DFT results

Compound & Space group & Case & experiment & Method & Remark & Volume [Å³/atom] \\
\hline
RuCoNiCu2Al5 & Amm2 & -2.4% [001] uniaxial strain & - & PET-OMat-S (machine-learned potential) & - & 12.6 \\
YScO4 & Cm & -1% (001) biaxial strain & - & GGA-PBEsol & - & 11.4 \\
Ga4Se3S & P63mc & external pressure of 6 GPa & - & rev-vdW-DF2 & - & 21.2 \\
YIn2AlP4 & I4/mmm & - & - & PET-MAD-S 1.6 (machine-learned potential) & - & 20.6 \\
FeIrPdGa & F-43m & - & - & HSE & - & 14.0 \\
WMo6 & I4/mmm & - & - & EAM (force field) & - & 15.7 \\
CaLa2O4 & Fd-3m & - & - & GGA-PBEsol & - & 18.2 \\
HfZrTi2O8 & P422 & - & - & r²SCAN & - & 10.4 \\
CuTiN2 & Pnma & - & - & GGA-PBEsol & - & 10.6 \\
Ti3Ni4 & R-3 & external pressure of 9 GPa & Ti3Ni4 (R-3) at ambient pressure: volume = 13.03 Å³/atom (293 K, diffraction) & GGA-PBEsol & - & 12.1 \\
GeTiO3 & P4mm & external pressure of 12 GPa & - & SevenNet-l3i5 (machine-learned potential) & - & 11.4 \\
delta-WN & P-6m2 & - & volume = 10.23 Å³/atom (diffraction) & GGA-PBEsol & - & 10.1 \\
YO2 & P42/mnm & - & YO2 (P21/c): volume = 17.16 Å³/atom (diffraction) & MACE-MPA-0 (machine-learned potential) & - & 16.5 \\
YMg2La & Fm-3m & - & - & SOGGA & - & 28.1 \\
Cs2PdIClBr2 & Pm & - & - & PET-OMat-S (machine-learned potential) & - & 45.2 \\
IrAgCu2Al4 & P3m1 & +1.6% [0001] uniaxial strain & - & r²SCAN & - & 15.1 \\
Co5AgAl6 & Cmmm & - & - & GGA-PBEsol & - & 12.0 \\
PS & C2/m & - & PS (C2/c): volume = 23.57 Å³/atom (diffraction) & rVV10 & - & 22.8 \\
InAl7As7P & Cm & -1.5% (100) biaxial strain & - & GGA-PBEsol & - & 22.7 \\
Pd5Cu2Sb & I4/mmm & - & - & GGA-PBEsol & - & 14.4 \\
Pt4Fe4Ga & I4/mmm & - & - & r²SCAN & - & 13.9 \\
α-tellurium dioxide & - & -2% [001] uniaxial strain & unstrained TeO2 (P41212): volume = 14.66 Å³/atom (diffraction) & HSE & - & 14.9 \\
HfGe & Pnma & - & - & r²SCAN & - & 18.2 \\
Cd3Hg2Se3Te2 & R3m & external pressure of 4 GPa & - & r²SCAN & - & 23.9 \\
C6H4F4Br2P2 & P-1 & - & - & rVV10 & - & 15.2 \\
ScFeC2 & P4/nmm & - & - & HSE & doubtful & 10.6 \\
CH8N4O4Te & P-1 & -1% (100) biaxial strain & - & r2SCAN+D3(BJ) & - & 9.1 \\
C4S6 & P21/c & - & - & rVV10 & - & 18.6 \\
RuNiCuAl2 & P3m1 & at 3 GPa & - & r²SCAN & - & 13.7 \\
C12H12N2Te2 & P-1 & external pressure of 4 GPa & C12H12N2Te2 (P-1) at ambient pressure: volume = 11.63 Å³/atom (93 K, diffraction) & HSE06+D3(BJ) & doubtful: the cell isn't fully relaxed & 9.3 \\
Na2CuSbS4 & I-42m & - & - & PET-MAD-S 1.6 (machine-learned potential) & - & 24.4 \\
Au8In & I4/mmm & -0.75% uniaxial strain along [110] & - & r²SCAN & - & 17.9 \\